Simulation summary

## FePd6Au5 (Cmmm), (010) facet, d_slab = 17.9 Å
GGA-PBEsol results
electronic density of states near the Fermi level (within about 0.2 eV): 0.654 states/eV per atom
DOS spin polarization near EF: -20.06 %
max. atomic spin moment ms: 3.411 μB

## Ac4CoCl5 (Immm), (100) facet, d_slab = 8.0 Å
HSE results
remark: doubtful: this k-mesh is coarse for a metal
CBM depth below vacuum: 2.32 eV

## Ta2Te3 (C2/m)
GGA-PBEsol results
electronic density of states near the Fermi level (within about 0.2 eV): 0.395 states/eV per atom

## Mg2PtSn (P63/mmc), (0001) facet, d_slab = 12.6 Å
DFT-LDA results
E_vac − EF: 2.95 eV

## Rb2VF2Cl4 (C2/m), (110) surface, 22.4 Å film
GGA-PBEsol results
magnetic moment per atom: 0.11 μB per atom

## Zn2TiO4 (P4322), Mo substitutional on Ti (Mo_Ti), site fraction 1/4
GGA-PBEsol results
calculated largest Eg near the Fermi energy: 1.466 eV
calculated energy of the lowest unoccupied state relative to the highest occupied state: 0.015 eV
experiment: undoped Zn2TiO4 (cubic inverse spinel, Fd-3m): optical gap 3.44 eV (direct Tauc plot, phase assigned within multiphase powder, diffuse reflectance Tauc plot)

## K2RuBr6 (C2/m), neutral H at an interstitial site (H_i), 36-atom host supercell, chemical potentials taken from the elemental phases
MACE-MPA-0 (machine-learned potential) results
ΔEf: -0.03 eV

## MgPt2Ga (I4/mmm), neutral Mg vacancy, 32-atom cell
optB88-vdW results
electronic density of states near the Fermi level (within about 0.4 eV): 0.230 states/eV per atom

## ScPt2Zn2Ga2 (R-3m), (0001) facet, d_slab = 20.7 Å
r²SCAN results
⟨dNN⟩: 2.574 Å
z_max − z_min of the slab's atomic positions: 19.20 Å
minimum nearest-neighbour distance: 2.507 Å

## LuAu4 (I4/m), (101) facet, d_slab = 10.5 Å
BLYP results
calculated band gap Eg: 0.00 eV

## Mn2Pd3Ag5Au (Cm)
r²SCAN results
electronic density of states near the Fermi level (within about 0.4 eV): 0.346 states/eV per atom
DOS spin polarization near EF: -19.40 %
max. atomic spin moment ms: 4.410 μB
enthalpy of mixing ΔH_mix from the C2/m end members Mn2Pd3Au6 and Mn2Pd3Ag6: -4.545 meV atom⁻¹

## EuPt2 (Fd-3m), Co substitutional on Pt (Co_Pt), site fraction 1/16
r²SCAN results
remark: doubtful
net spin magnetisation per cell: 57.94 μB

## BaMg2AuSi (I4mm), Zn substitutional on Au (Zn_Au), site fraction 1/5
HSE12s results
electronic density of states near the Fermi level (within about 0.4 eV): 0.363 states/eV per atom

## B-Gd2O3, Lu substitutional on Gd (Lu_Gd) (site 1 of 3), site fraction 1/12
HSE results
calculated largest Eg near the Fermi energy: 5.124 eV
calculated energy of the lowest unoccupied state relative to the highest occupied state: 5.124 eV
net spin magnetisation per cell: 77 μB
max. atomic spin moment ms: 6.933 μB
experiment: Gd2O3 (C2/m): optical gap 5.1 eV (roughly, at an unstated temperature, by electron energy-loss spectroscopy, on a thinned polycrystal)

## Zr5NbCN5 (P4/mmm), neutral N vacancy (next to 1 Nb and 5 Zr), 48-atom cell, from the pure elements
SevenNet-0 (machine-learned potential) results
ΔEf: 2.97 eV

## MgZrPd (P31m)
r2SCAN+SOC results
electronic density of states near the Fermi level (within about 0.4 eV): 0.791 states/eV per atom